Simulation summary

| compound | symmetry | case | method | remark | result | experiment |
|---|---|---|---|---|---|---|
| 2MC-IO7Sb5 | - | - | r²SCAN+D3 | - | average volume per atom 19 Å3/atom | volume = 19.20 Å³/atom (diffraction) |
| antifluorite Be2C | - | - | revTPSS | - | lattice parameter along the a axis 4.327 Å | a = 4.33 Å (CaF2 type) |
| GeS3Sn | P2_1/c | - | RPBE | it relaxed far from the starting structure | average volume per atom 35 Å3/atom | volume = 24.47 Å³/atom (diffraction) |
| CsCl-type GaRh | - | - | r2SCAN | - | lattice parameter along the a axis 3.003 Å | a = 3.006 Å (B2) |
| HoIr | Pm-3m | - | rVV10 | - | average volume per atom 20 Å3/atom | volume = 19.36 Å³/atom (diffraction) |
| CaZnOS | P63mc | on the r2SCAN structure | PBEsol with ACBN0's U's | - | calculated electronic band gap 3.4 eV | optical gap = 4.5 eV (the peak of the host exciton's band, not its onset, at 10 K, by luminescence excitation spectroscopy, on a powder) |
| O3Pb2 | P2_1/c | geometry optimized with r2SCAN | G0W0 from HSE06 | - | calculated minimum direct band gap 2.64 eV | - |
| AlCa2NbO6 | P2_1/c | - | r2SCAN | - | static dielectric constant ε0 24 | static permittivity = 30 (dielectric resonator) |